indium lutetium oxide InLuO3 (Cmcm) by r²SCAN => volume 12.1 Å³ per atom
ordered In0.4Al0.6P(100) (C2), 8.9-Å-thick slab by HSE06 => electron affinity 3.46 eV
rhenium chromium oxide ReCr2O6 (P42/mnm), (101) face, 8.0-Å-thick slab by HISS => electron affinity 3.64 eV
Te2As2Se (R-3m), two-dimensional crystal, layer count 1 by PBEsol+D3(BJ) => calculated smallest direct gap 0.986 eV
kesterite-type CZTSe, Zr replacing Cu (site 2 of 2), on 1 of 10 sublattice sites by r²SCAN => lattice constant a 5.784 Å, lattice constant c 11.43 Å, mean distance from the doped site to its 4 nearest neighbours 2.549 Å, change in volume per atom 3.495 %
copper germanium sulfide(010) (Fdd2), 16.7-Å-thick slab by HSE06 => calculated smallest direct gap 1.452 eV [lab value: bulk Cu2GeS3 (Cc): band gap = 1.59 eV (exciton photoluminescence)]
Sr-Mg-In compound Sr2MgIn2 (P4/mbm), (100) face, 7.9-Å-thick slab by PBEsol => work function 2.69 eV
barium vanadium fluoride BaV2F6 (P-31m), neutral H at an interstitial site, 27-atom cell, μ_i = μ_i(pure element) by r²SCAN (remark: not the ground state) => defect formation energy 0.74 eV
ordered MnCoSi0.5Ge0.5(11-20) (P-6m2), 6.0-Å-thick slab by HSE06 (remark: doubtful: it includes the strain energy of another functional's geometry) => surface energy 1.34 J/m²
Cu2AsO4 (I41/amd), neutral Cu antisite on the As site, periodic cell with 28 atoms by r²SCAN => mean outward shift of the defect site's first shell of neighbours 0.264 Å, largest shift of a host atom 0.299 Å
Ge2O3 (R-3), two-dimensional crystal, layer count 1 by LDA (remark: doubtful) => mean electron mass 1.27 electron masses
omega-phase titanium, substitutional Cr impurity (11-fold site), on 1 of 36 sublattice sites by HSE06 => density of states within about 0.4 eV of the Fermi level 0.675 states/eV per atom